Computed values

| Formula | Space group | System | Method | Remark | Result | observed |
|---|---|---|---|---|---|---|
| HfAlC2 | P4/mmm | (110) surface, 11.3 Å film | r²SCAN+SOC | - | surface energy σ 1.34 J m-2 | - |
| TbPd2Sn | Fm-3m | (110) surface, 4.7 Å film | GGA-PBEsol | - | mean nearest-neighbour distance 2.742 Å; film thickness measured between the outermost atomic centers 2.824 Å; minimum distance between any two atoms 2.733 Å | - |
| Nb2O11W2 | No. 166 | - | HSE06+D3 | - | theoretical band gap 3.72 eV | - |
| Hf2S10Sn2Zr | No. 8 | neutral vacancy on the sulfur sublattice (VS) (site 3 of 10), 30-atom supercell, referenced to the pure elements | SG4 | doubtful: it includes the strain energy of another functional's geometry | formation energy E_f 1.92 eV | - |
| Br3Cu2HgI | No. 1 | neutral bromine antisite on the iodine site (BrI), supercell of 35 atoms | HSE12 | - | theoretical largest gap near EF 2.021 eV; theoretical energy gap between occupied and unoccupied states 2.021 eV | - |
| Au5Hf | No. 12 | - | HSE06 hybrid DFT | - | theoretical band gap 0.00 eV | - |
| Ga2LaY(110) | No. 123 | 15.3 Å slab | optPBE-vdW | - | E_vac − EF 3.42 eV | - |
| ScZnGaO4 | Imma | Mg substituting for Ga, 1 in 4 | r2SCAN meta-GGA | - | unit cell dimension a 5.960 Å; lattice parameter b 6.134 Å; c 8.525 Å; mean dopant–neighbour distance over the 6 closest atoms 2.087 Å; relative change in volume per atom 0.319 % | - |
| AlTa3 | No. 63 | - | GGA-PBEsol | - | volume 17.0 Å3/atom | - |
| Ge2SiSr5 | No. 140 | neutral nitrogen at an interstitial site (N_i), 32-atom supercell, referenced to the pure elements | r2SCAN meta-GGA | - | formation energy E_f -1.02 eV | - |
| Ag2RuSc3(110) | No. 123 | 9.2 Å slab | AM05 | - | density of states within about 0.2 eV of the Fermi energy 0.889 states/eV per atom | - |
| M'-LuTaO4 | P2/c | - | r2SCAN meta-GGA | - | volume 12.0 Å3/atom | volume = 11.92 Å³/atom (diffraction) |
| WMo2ReSe8 | Pm | sheet, 2 layers | r²SCAN+D3(BJ) | - | E_vac − EF 3.91 eV | - |
| Cu3In4Ni5 | No. 156 | palladium replacing copper (PdCu) (next to 5 In and 9 Ni), substitution level 1/9 | HSEsol | - | density of states within about 0.4 eV of the Fermi energy 0.369 states/eV per atom | - |
| AuNi3Zn2(110) | No. 123 | 5.9 Å slab | vdW-DF-cx | - | E_vac − EF 4.87 eV | - |
| As2La3P(010) | No. 71 | 12.1 Å slab | r2SCAN meta-GGA | - | valence band maximum below the vacuum level 3.80 eV | - |
| Al3As4In4Sb3 | No. 160 | neutral vacancy on the aluminum sublattice (VAl) (next to 1 As and 3 Sb), 42-atom supercell, referenced to the pure elements | MACE-MPA-0 (machine-learned potential) | - | formation energy E_f 1.98 eV | - |
| Co3NiSi2 | Pmn21 | neutral Ni-on-Si antisite (next to 8 Co and 2 Ni), 24-atom cell | r2SCAN meta-GGA | - | density of states within about 0.4 eV of the Fermi energy 0.605 states/eV per atom; spin polarization P close to the Fermi level -40.05 %; total spin moment per cell 13.7 μB; largest single-site spin moment (m_max) 1.401 μB | - |
| LaPd4Sn2(100) | No. 136 | 4.0 Å slab | WC | - | density of states within about 0.2 eV of the Fermi energy 0.779 states/eV per atom | - |
| FeGaRhRu | No. 216 | silver replacing ruthenium (AgRu), substitution level 1/8 | GGA-PBEsol | - | density of states within about 0.4 eV of the Fermi energy 0.630 states/eV per atom; spin polarization P close to the Fermi level 14.53 %; total spin moment per cell 33.22 μB; largest single-site spin moment (m_max) 3.113 μB | - |
| Rb2SnTe4Zn2 | No. 2 | - | DD-PBE0+SOC | - | theoretical largest gap near EF 0.892 eV; theoretical energy gap between occupied and unoccupied states 0.892 eV | - |
| Al2AsInP2(10-10) | No. 186 | 6.9 Å slab | MGGAC | - | EA 3.85 eV | - |
| Ba3WO6 (tribarium tungstate) | No. 14 | - | GGA-PBEsol | - | bulk elastic modulus 105 GPa | - |
| Co4Ge6Mg(001) | No. 121 | 4.3 Å slab | HSE06 hybrid DFT | - | E_vac − EF 4.96 eV | - |